First-principles data

Compound & Space group & Method & Average volume per atom [Å^3/atom] & measured \\
\hline
ScRu2Sb & Fm-3m & r²SCAN & 16.0 & - \\
KF$_5$ & Imm2 & r2SCAN+rVV10 & 14.9 & - \\
LaPtH4 & Immm & r2SCAN+rVV10 & 11.3 & - \\
LiSn(CN$_2$)N & P3m1 & HSE & 12.8 & - \\
LiCuSb & P6$_3$mc & r²SCAN & 18.0 & - \\
HfTiO4 & Pnc2 & r²SCAN & 11.3 & - \\
enargite-type copper selenophosphate & - & r2SCAN+rVV10 & 20.1 & volume = 20.45 Å³/atom (diffraction) \\
sodium trioxovanadate(V) (NaVO$_3$) & R3c & r2SCAN+rVV10 & 10.6 & NaVO3 (Cc): volume = 13.74 Å³/atom (diffraction) \\